PET-MAD-S 1.6 (machine-learned potential) predicts that a sheet of W2MoS3Se3 (uniaxial ΔL/L_0 = -1.2% along the in-plane direction orthogonal to a shortest lattice vector) has a strain energy per atom of 1.679 meV per atom and a uniaxial stress as force per unit width (positive for tension) of -1.471 N/m.
DFT-PBE predicts that Zn6SeSTe4 (C222) has an electron band mass of 0.09 m_e.
PET-MAD-S 1.6 (machine-learned potential) predicts that Hf3CN2 (P-3m1) (-0.8% biaxial strain in the (0001) plane) has a strain energy per atom of 2.017 meV per atom and a mean in-plane stress σ_∥ (positive = tensile) of -3.399 GPa.
DFT (r2SCAN) gives Ba2TiSnO6 (P4/mmm) (at 6 GPa) a computed minimum direct band gap of 2.486 eV.
DFT (LDA) gives monoclinic SnSiGe2 (Cm) (uniaxial strain ε = -1% along [100]) a cell volume per atom of 24 Å³/atom.
DFT-PBE gives rhombohedral ScYO3 (R32) a formation enthalpy of -3.5 eV per atom.
DFT-PBE gives hexagonal tantalum disilicide a cell volume per atom of 15 Å³/atom. In experiments on TaSi2 (P6422), the volume is 14.47 Å³/atom (diffraction).
revPBE gives trigonal Ag2ScAlO4 (P-3m1) a directional harmonic mean hole mass ⟨1/m_h*⟩⁻¹ of 0.893 m_e, a polycrystalline shear modulus in the Voigt-Reuss-Hill approximation of 41.02 GPa, a modulus of elasticity (Hill average) of 110.9 GPa, an elastic stiffness constant C11 of 205.8 GPa and an elastic stiffness constant C12 of 69.14 GPa.
DFT (LDA) predicts that trigonal Cd2SSe (P3m1) has a softest optical mode frequency at q = 0 (negative if unstable) of 38.93 1/cm.
SevenNet-0 (machine-learned potential) predicts that Zr4GaAlC2 (P-6m2) has an incompressibility of 120 GPa.
MACE-MPA-0 (machine-learned potential) gives tetragonal CsPbClI2 (P4/mmm) a formation enthalpy of -1.3 eV per atom.
DFT-PBE gives cubic NaK3S2 (Fd-3m) an electron band mass of 0.32 m_e.